Within PBE+D4, InGa3S4 (space group P3m1) is found to have a ΔHf of -0.67 eV atom⁻¹.
trigonal HfSi3C4 (space group P3m1, No. 156) was studied in r2SCAN, where its directionally averaged hole effective mass (harmonic mean) equals 0.412 m_e.
YSc3In3N7 (space group R3m) was studied in PET-OMAD-S (machine-learned potential), where its arithmetic mean of the Voigt and Reuss shear moduli equals 106.3 GPa, its modulus of elasticity (Hill average) equals 266.7 GPa, its elastic tensor component C11 equals 344.9 GPa, its elastic tensor component C12 equals 110.0 GPa, its elastic tensor component C13 equals 95.20 GPa and its elastic tensor component C33 equals 337.8 GPa.
Within PBE, cubic ZrO2 (3 GPa) is found to have an effective mass of electrons of 0.80 m_e.
Within AM05, ZnI2O6 (space group P21) (+1.5% biaxial strain in the (001) plane) (remark: doubtful: it relaxed to a cell whose proportions differ from the given one's by over 8%) is found to have an energy relative to the unstrained structure of 1.473 meV/atom and an average in-plane stress (σxx + σyy)/2 (tensile > 0) of 1.032 GPa.
Within HSE06, trigonal HfSi5C6 (space group P3m1, No. 156) is found to have a theoretical Eg (direct) of 1.955 eV.
SnTiTe4 (space group P-3m1) was studied in r2SCAN+rVV10, where its cell volume per atom equals 30.3 Å^3/atom.
rhombohedral InGaO3 (space group R3c, No. 161) (+3% (11-20) biaxial strain) was studied in PBE, where its effective mass of electrons equals 0.15 m_e.
ZrGeO4 (space group Cmmm) (+1% uniaxial strain along [100]) was studied in PBEsol, where its maximum distance from O to its first-shell neighbors equals 2.116 angstrom and its mean lateral strain ε_lat equals -0.205 %.
4H-SiC (space group P63mc, No. 186) (-0.75% (0001) biaxial strain) was studied in CHGNet 0.3.0+D3(BJ) (machine-learned potential), where its cell volume per atom equals 10.2 Å^3/atom. Experimentally, unstrained SiC (R3m) has a volume of 10.33 Å³/atom (diffraction).
orthorhombic Fe5Co2Pd2Ni (space group Amm2, No. 38) (uniaxially strained by -2% along [100]) was studied in PBEsol, where its density of electronic states g(E) within roughly 0.2 eV on either side of the Fermi level equals 0.838 states/eV per atom, its DOS spin polarization near EF equals -61.67 %, its maximum local spin moment equals 2.763 Bohr magnetons, its energy relative to the unstrained structure equals 2.764 meV/atom and its uniaxial stress σ (positive in tension) equals -3.545 GPa.
Within PBEsol, Zr4Al2CN (space group P-3m1) (-4.5% uniaxial strain along [11-20], other dimensions held) is found to have a density of electronic states g(E) within roughly 0.2 eV on either side of the Fermi level of 0.367 states/eV per atom, an energy relative to the unstrained structure of 31.28 meV/atom and a uniaxial stress σ (positive in tension) of -13.73 GPa.
trigonal Co3In2 (space group P-3m1, No. 164) was studied in PBE (remark: not the ground state), where its D_calc equals 8.390 g/cm3, its average nearest-neighbor distance ⟨dNN⟩ equals 2.515 angstrom, its a-axis length equals 4.101 angstrom, its lattice constant c equals 5.523 angstrom and its d_avg (Co site to first-shell neighbours) equals 2.659 angstrom.
Li8TiO6 (space group P63cm) was studied in r2SCAN, where its cell volume per atom equals 9.4 Å^3/atom.
Within PET-OMat-S (machine-learned potential), monoclinic IrNi2Cu2Al5 (space group Cm, No. 8) (+2% (001) biaxial strain) is found to have a cell volume per atom of 14.2 Å^3/atom.
Within SevenNet-0 (machine-learned potential), hexagonal HfSiO4 (space group P-6m2, No. 187) (+2% (10-10) biaxial strain) is found to have a cell volume per atom of 23.6 Å^3/atom. As measured, unstrained HfSiO4 (I41/amd) has a volume of 10.73 Å³/atom (diffraction).